Simulation summary

formula, space group, system, expt., functional, remark, result
C14H12N2O4, P-1, -, -, sX-LDA, -, calculated Eg^dir 3.408 eV
Y3GaO6, Cmc21, +1.6% uniaxial strain along [100], "unstrained Y3GaO6 (Cmc21): band gap = 5.49 eV (powder, UV-visible absorption)", HSE06 hybrid DFT, -, calculated Eg^dir 5.476 eV; strain energy 2.675 meV atom⁻¹; uniaxial stress (tension positive) 3.678 GPa
AgCdGaTe2Se, Cc, "+3% biaxial strain in the (100) plane, other dimensions held", -, DFT (PBEsol), doubtful: the gap is so narrow that the bands may be crossed or inverted, calculated Eg^dir 0.126 eV
CS₂, P4₂/mnm, at 4 GPa, -, EV93, -, calculated Eg^dir 2.531 eV